First-principles data

AlTi2Se4 (C2/m) | r2SCAN+rVV10 (remark: the magnetic order is undecided) | site magnetic moment (max.): 0.75 μB | J_s: 0.00 T | absolute DOS spin polarization at E_F: 0.00 % | min(E_non-FM) − E_FM: -1 meV per magnetic atom
Mn3Fe10Au3N14 (No. 166) | r2SCAN meta-GGA | site magnetic moment (max.): 3.33 μB | J_s: 0.00 T | absolute DOS spin polarization at E_F: 0.00 %
Ta3MoS8 (No. 28) | r2SCAN+rVV10 (remark: the magnetic order is undecided) | site magnetic moment (max.): 0.19 μB | J_s: 0.01 T | absolute DOS spin polarization at E_F: 8 % | min(E_non-FM) − E_FM: -1 meV per magnetic atom
Mn2FeRh4Sn (No. 59) | r2SCAN meta-GGA | site magnetic moment (max.): 3.95 μB | J_s: 1.40 T | absolute DOS spin polarization at E_F: 100 % | min(E_non-FM) − E_FM: 55 meV per magnetic atom
TaCo (No. 221) | r2SCAN meta-GGA | site magnetic moment (max.): 1.69 μB | J_s: 0.74 T | absolute DOS spin polarization at E_F: 32 % | min(E_non-FM) − E_FM: 47.7 meV per magnetic atom
ThCoGeN (No. 129) | r2SCAN meta-GGA | site magnetic moment (max.): 1.31 μB | J_s: 0.00 T | absolute DOS spin polarization at E_F: 0.00 % | min(E_non-FM) − E_FM: -51 meV per magnetic atom
Tl4In2Cr3Hf3Se16 (No. 3) | r2SCAN meta-GGA | site magnetic moment (max.): 2.93 μB | J_s: 0.00 T | absolute DOS spin polarization at E_F: 0.00 % | min(E_non-FM) − E_FM: -5 meV per magnetic atom
Zn2V3O8 (No. 212) | r2SCAN+U+rVV10 | site magnetic moment (max.): 0.82 μB | J_s: 0.25 T | min(E_non-FM) − E_FM: 3 meV per magnetic atom
Hf2Sn2C (No. 164) | r2SCAN meta-GGA (remark: the magnetic order is undecided) | site magnetic moment (max.): 0.06 μB | J_s: 0.04 T | absolute DOS spin polarization at E_F: 35 % | min(E_non-FM) − E_FM: 1.6 meV per magnetic atom
HoNi6Pt24Pb (No. 221) | r2SCAN meta-GGA (remark: 4f moments left out) | site magnetic moment (max.): 1.27 μB | J_s: 0.08 T | absolute DOS spin polarization at E_F: 1 % | min(E_non-FM) − E_FM: -13.7 meV per magnetic atom
Gd2MoO6 (No. 142) | r2SCAN meta-GGA | site magnetic moment (max.): 6.85 μB | J_s: 0.00 T | min(E_non-FM) − E_FM: -4 meV per magnetic atom
Fe3O2(BO3) ludwigite (No. 55) | r2SCAN+U | site magnetic moment (max.): 3.97 μB | J_s: 0.00 T | min(E_non-FM) − E_FM: -55 meV per magnetic atom [measured: Fe3O2(BO3) (low-temperature charge-ordered ludwigite, doubled c, Pnma): ordered moment = 3.3 μB (for Fe, 10 K, neutron powder diffraction)]
Mn4Rh3Pd2Hg3 (No. 47) | r2SCAN meta-GGA | site magnetic moment (max.): 4.01 μB | J_s: 0.00 T | absolute DOS spin polarization at E_F: 0.00 % | min(E_non-FM) − E_FM: -11 meV per magnetic atom
Y8Ge5Sb (I-4) | r2SCAN+rVV10 (remark: the magnetic order is undecided) | site magnetic moment (max.): 0.05 μB | J_s: 0.02 T | absolute DOS spin polarization at E_F: 37 %
Ni7Si (P4332) | r2SCAN meta-GGA | site magnetic moment (max.): 0.61 μB | J_s: 0.45 T | absolute DOS spin polarization at E_F: 67 % | min(E_non-FM) − E_FM: 8 meV per magnetic atom
NiSe (No. 160) | r2SCAN meta-GGA (remark: the magnetic order is undecided) | site magnetic moment (max.): 0.58 μB | J_s: 0.00 T | absolute DOS spin polarization at E_F: 0.00 % | min(E_non-FM) − E_FM: -5 meV per magnetic atom
AgMo3O10 (P-4m2) | r2SCAN+U | site magnetic moment (max.): 0.47 μB | J_s: 0.00 T | min(E_non-FM) − E_FM: -9 meV per magnetic atom
ScCoC (No. 131) | r2SCAN meta-GGA | site magnetic moment (max.): 1.24 μB | J_s: 0.00 T | absolute DOS spin polarization at E_F: 0.00 % | min(E_non-FM) − E_FM: -46.3 meV per magnetic atom
Ba2LaCeTi2N6 (No. 4) | r2SCAN meta-GGA (remark: the magnetic order is undecided) | site magnetic moment (max.): 0.89 μB | J_s: 0.06 T | min(E_non-FM) − E_FM: -1 meV per magnetic atom
Ti2FeCo (No. 225) | r2SCAN meta-GGA | site magnetic moment (max.): 1.46 μB | J_s: 0.21 T | absolute DOS spin polarization at E_F: 56 %
Mo4CrGe3 (No. 140) | r2SCAN meta-GGA | site magnetic moment (max.): 2.55 μB | J_s: 0.00 T | absolute DOS spin polarization at E_F: 0.00 % | min(E_non-FM) − E_FM: -377 meV per magnetic atom
Fe2MnGe (No. 63) | r2SCAN meta-GGA | site magnetic moment (max.): 3.24 μB | J_s: 1.91 T | absolute DOS spin polarization at E_F: 34 % | min(E_non-FM) − E_FM: 30 meV per magnetic atom [measured: Fe2MnGe (alloy, P63/mmc): saturation moment per atom = 1.375 μB (saturation magnetization)]
Li5Ti7Os6 (P4/mmm) | r2SCAN+rVV10 | site magnetic moment (max.): 0.39 μB | J_s: 0.00 T | absolute DOS spin polarization at E_F: 0.00 % | min(E_non-FM) − E_FM: -12 meV per magnetic atom
NaCa14B5N15 (No. 83) | r2SCAN meta-GGA (remark: the magnetic order is undecided) | site magnetic moment (max.): 0.20 μB | J_s: 0.02 T | absolute DOS spin polarization at E_F: 94 % | min(E_non-FM) − E_FM: 0.0 meV per magnetic atom
La15Pt7Ge9 (No. 11) | r2SCAN meta-GGA (remark: the magnetic order is undecided) | site magnetic moment (max.): 0.30 μB | J_s: 0.02 T | absolute DOS spin polarization at E_F: 4 % | min(E_non-FM) − E_FM: -9 meV per magnetic atom
Rb6Cu3MnTa2Se4S8 (Fddd) | r2SCAN meta-GGA (remark: the magnetic order is undecided) | site magnetic moment (max.): 2.06 μB | J_s: 0.03 T | min(E_non-FM) − E_FM: 0.0 meV per magnetic atom
Tl3Mo4O12 (No. 148) | r2SCAN+U | site magnetic moment (max.): 1.71 μB | J_s: 0.00 T | min(E_non-FM) − E_FM: -1 meV per magnetic atom
Zr3NbMoMnGe3 (No. 71) | r2SCAN meta-GGA | site magnetic moment (max.): 3.64 μB | J_s: 0.01 T | absolute DOS spin polarization at E_F: 13 % | min(E_non-FM) − E_FM: -81 meV per magnetic atom
CuMg4O5 (No. 12) | r2SCAN+U | site magnetic moment (max.): 0.65 μB | J_s: 0.00 T | min(E_non-FM) − E_FM: -80 meV per magnetic atom
In2Si5N8 (Pmn21) | r2SCAN meta-GGA | site magnetic moment (max.): 0.10 μB | J_s: 0.00 T | min(E_non-FM) − E_FM: 23 meV per magnetic atom
LiCoP2O7 (No. 5) | r2SCAN+U | site magnetic moment (max.): 3.10 μB | J_s: 0.00 T | min(E_non-FM) − E_FM: -16 meV per magnetic atom
MnAs2 (No. 205) | r2SCAN meta-GGA | site magnetic moment (max.): 3.35 μB | J_s: 0.63 T | absolute DOS spin polarization at E_F: 73 % | min(E_non-FM) − E_FM: 30 meV per magnetic atom